Computed values

compound, space group, system, method, result, experimental value
FeAl2O4, Fd-3m, -1% uniaxial strain along [110], DFT-PBE, volume 9.8 Å3/atom, unstrained FeAl2O4 (Fd-3m): volume 9.69 Å³/atom (diffraction)
trigonal AlGa2N3, "P3m1, trigonal", -, MACE-MPA-0 (machine-learned potential), elastic stiffness coefficient c44 87.46 GPa; VRH Poisson's ratio 0.243; Vickers hardness (empirical model) 15.18 GPa; longitudinal sound speed in the polycrystalline material 7.622 km s⁻¹; shear sound speed (polycrystalline) 4.443 km s⁻¹; elastic Debye temperature θ_D 653.3 K, -
AlP, R-3m, at 12 GPa, MACE-MPA-0 (machine-learned potential), volume 18.6 Å3/atom, -
D022 titanium trialuminide, "I4/mmm, tetragonal", -, DFT (LDA), average DOS within approximately ±0.2 eV of the Fermi level 0.423 states/eV per atom; ⟨v_F⟩ 4.663 10⁵ m/s, -